{"formula": "Tb3AsSe3", "sg": "I4132", "xc": "r2SCAN+rVV10", "ρ [g/cc]": 6.77}
{"formula": "tetragonal Ba₂Sr₂O₇", "sg": "P4/mmm", "xc": "hybrid DFT (HSE06)", "mean atomic volume [Å^3/atom]": 16.1}
{"formula": "(001) monoclinic In₄Cd₂Li₃NaS₁₀ surface", "sg": "P2₁", "xc": "r2SCAN+rVV10", "specific surface energy [J/m²]": 0.54}
{"formula": "Cs2Mg25H52", "sg": "P1", "xc": "r2SCAN+rVV10", "E_f [eV per atom]": -0.27}
{"formula": "tetragonal ZnLiRbS₂", "sg": "I4̄m2", "xc": "r2SCAN+rVV10", "shear elastic modulus [GPa]": 24, "tensile modulus [GPa]": 59}
{"formula": "TlNdS2", "sg": "R-3m", "xc": "r2SCAN+rVV10", "mean atomic volume [Å^3/atom]": 27.6}
{"formula": "orthorhombic AlY₃O₆", "sg": "Cmc2₁", "xc": "G0W0@r2SCAN", "computed electronic energy gap Eg in the G0W0 approximation [eV]": 6.74}
{"formula": "(0001) trigonal SiH surface", "sg": "P3̄m1", "xc": "HSE06, as a correction to r2SCAN+rVV10", "E_vac − E_VBM (HSE06) [eV]": 5.57, "HSE06 electron affinity [eV]": 2.84}
{"formula": "AlGeTaO6", "sg": "Pbcn", "xc": "DFT (r2SCAN)", "E_f [eV per atom]": -2.73}
{"formula": "ZrTaO3F3", "sg": "Pnma", "xc": "DFT (r2SCAN)", "mean atomic volume [Å^3/atom]": 16.1}
{"formula": "RhPO4", "sg": "Pnma", "xc": "DFT (r2SCAN)", "computed minimum direct band gap [eV]": 1.33}
{"formula": "TlInSe2", "sg": "P63/mmc", "xc": "r2SCAN+rVV10", "E_f [eV per atom]": -0.65}
{"formula": "monoclinic PtCo₂", "sg": "C2/m", "xc": "DFT (r2SCAN)", "E_f [eV per atom]": -0.04}
{"formula": "tetragonal VLi₃O₄", "sg": "I4̄2m", "xc": "DFT (r2SCAN)", "net magnetic moment μ [μB per atom]": 0.00}
{"formula": "YPdCu4", "sg": "F-43m", "xc": "DFT (r2SCAN)", "ρ [g/cc]": 8.67, "E_compound − E_competing phases [meV/atom]": -19, "E_coh [eV per atom]": 4.32, "total DOS at the Fermi energy [per eV per atom]": 0.65}
{"formula": "triclinic Lu₄Na₂Si₈PN₁₇", "sg": "P1", "xc": "DFT (r2SCAN)", "bulk modulus K [GPa]": 182}
{"formula": "rock-salt CdTe", "sg": "Fm-3m", "xc": "r2SCAN+rVV10", "net magnetic moment μ [μB per atom]": 0.00}
{"formula": "CuZn23Mo7TcN32", "sg": "Cm", "xc": "r2SCANh", "computed Eg^SOC [eV]": 1.57, "ρ [g/cc]": 6.00, "E_compound − E_competing phases [meV/atom]": 19}
{"formula": "tetragonal CdPt₂Fe", "sg": "I4/mmm", "xc": "DFT (r2SCAN)", "computed band gap [eV]": 0.00}
{"formula": "tetragonal BeCd₂CaTe₄", "sg": "I4̄", "xc": "r2SCAN+rVV10", "mean atomic volume [Å^3/atom]": 33.1}
{"formula": "orthorhombic Al₂Zn₂Se₅", "sg": "Cmc2₁", "xc": "hybrid DFT (HSE06)", "computed minimum direct band gap [eV]": 2.75}
{"formula": "Ta2Ge3Si", "sg": "P3112", "xc": "DFT (r2SCAN)", "E_f [eV per atom]": -0.24}
{"formula": "hexagonal WC", "sg": "P-6m2", "case": "neutral W vacancy", "xc": "r2SCAN with the RPA's correction", "RPA-corrected vacancy formation energy of the least electronegative element [eV]": 6.90}
{"formula": "rhombohedral LaOF", "sg": "R-3m", "xc": "an estimate of Ce³⁺'s light (r2SCAN+U ΔSCF and a learned potential's force constants, scaled to measurement)", "est. Ce(III) 5d-to-4f transition energy in emission [eV]": 3.06}
{"formula": "cubic ZrCs₆TeF₈", "sg": "Fm3̄m", "xc": "hybrid DFT (HSE06)", "computed minimum direct band gap [eV]": 2.63}
{"formula": "cubic CuFeTiSb", "sg": "F4̄3m", "xc": "DFT (r2SCAN)", "shear elastic modulus [GPa]": 22.4, "tensile modulus [GPa]": 63.4}
{"formula": "In4GeS4", "sg": "Pa-3", "xc": "DFT (r2SCAN)", "ρ [g/cc]": 4.71, "E_compound − E_competing phases [meV/atom]": -16, "E_coh [eV per atom]": 3.45}
{"formula": "TaFeGe", "sg": "F-43m", "xc": "DFT (r2SCAN)", "shear elastic modulus [GPa]": 91, "tensile modulus [GPa]": 234}
{"formula": "C40 TaSi₂", "sg": "P6₂22", "measured": "volume = 14.47 Å³/atom (diffraction)", "xc": "r2SCAN+rVV10", "mean atomic volume [Å^3/atom]": 14.3}
{"formula": "orthorhombic AlMnW₈", "sg": "Cmmm", "case": "element: Al", "xc": "DFT (r2SCAN)", "surface energy for the energetically favored orientation and termination [J/m²]": 1.71, "Φ (lowest-energy face, lowest-energy termination) [eV]": 4.63, "top-view Al coverage of the most stable facet [%]": 62}
{"formula": "orthorhombic TiSiN₂", "sg": "Pmma", "xc": "DFT (r2SCAN)", "bulk modulus K [GPa]": 212}
{"formula": "(100) orthorhombic Sm₂O₅C surface", "sg": "Cmcm", "xc": "DFT (r2SCAN)", "specific surface energy [J/m²]": 0.89}